We ran GGA-PBE on GaAl2N3 (P3m1) (-2% biaxial strain in the (0001) plane) and found that its m_h* (harmonic average over directions) is 0.691 m0, its strain energy E_s is 12.64 meV per atom and its direction-averaged in-plane stress σ_ip (positive for tension) is -9.367 GPa.
When 2H-CuAlO2 (at 15 GPa) is calculated with GGA-PBEsol, the lattice parameter a is 2.763 angstrom, the c-axis lattice parameter is 11.15 angstrom, the calculated density is 5.519 g/cm³, the mean nearest-neighbour distance is 1.833 angstrom, the shortest O nearest-neighbour distance is 1.822 angstrom and the first-shell O bond distance (max.) is 1.865 angstrom. Measurements on CuAlO2 (P63/mmc) at ambient pressure find a = 2.863, c = 11.314 Å. Measurements on CuAlO2 (rhombohedral, R-3m) at ambient pressure find a density of 5.104 g/cm³ (X-ray).
We ran SevenNet-0 (machine-learned potential) on strontium zirconium niobium oxide (Sr2ZrNbO6) (P4/mmm) and found that its G_Hill is 71.49 GPa, its aggregate Young's modulus Y (VRH) is 186.2 GPa, its elastic modulus C11 is 301.9 GPa, its elastic modulus C12 is 80.86 GPa, its elastic modulus C13 is 85.95 GPa and its elastic modulus C33 is 304.0 GPa.
When zirconium vanadium oxide (ZrVO4) (Pnna) is calculated with PBE+U, the largest single-site spin moment (m_max) is 1.020 Bohr magnetons.
We ran GGA-PBEsol on AuZn intermetallic (P6_3/mmc) and found that its volume is 18.1 A^3/atom. Measurements on AuZn (Pm-3m) find a volume of 16.23 Å³/atom (diffraction).
When tantalum hafnium selenide (TaHfSe4) (P2/m) (under +1.5% shear between [010] and [001]) is calculated with PBE+D3(BJ), the electronic density of states near the Fermi level (within about 0.2 eV) is 0.353 states/eV per atom, the strain energy E_s is 0.830 meV per atom and the shearing stress is 0.808 GPa.
When zirconium titanium nitride (ZrTi5N6) (C2/m) (uniaxial strain ε = +1.5% along [100]) is calculated with PET-OMAD-S (machine-learned potential), the strain energy E_s is 2.168 meV per atom and the uniaxial normal stress (compression negative) is 4.759 GPa.
When TiCrCo4 intermetallic (F-43m) (biaxial ε_∥ = -1.5%, (001) plane) is calculated with GGA-PBE, the calculated density is 7.781 g/cm³, the mean nearest-neighbour distance is 2.437 angstrom, the shortest Cr nearest-neighbour distance is 2.714 angstrom, the first-shell Cr bond distance (max.) is 2.855 angstrom and the lattice strain perpendicular to the (001) planes is 1.202 %.